compound; symmetry; method; result; experiment
tetragonal Sc2CoCu2; No. 139; r²SCAN; "elastic constant (C11) 168 GPa; elastic constant (C12) 81.8 GPa; elastic constant (C13) 74.6 GPa; elastic constant (C33) 169 GPa; elastic constant (C44) 58.1 GPa; elastic constant (C66) 81.1 GPa"; -
rhombohedral LiTlPb2Br6; No. 146; r2SCAN+rVV10; formation energy -1.11 eV per atom; -
triclinic ferrous hydrazinium sulfate; No. 2; r2SCAN+U+rVV10; volume 8.5 Å³ per atom; volume 8.78 Å³/atom (120 K, diffraction)
orthorhombic Sc3Zn3In2; No. 63; r²SCAN; "field gradient Vzz (In) 8.59 ×10²¹ V/m²; field gradient's asymmetry (In) 0.49; quadrupole coupling size (In) 160 MHz; highest NQR line (In) 26.2 MHz"; -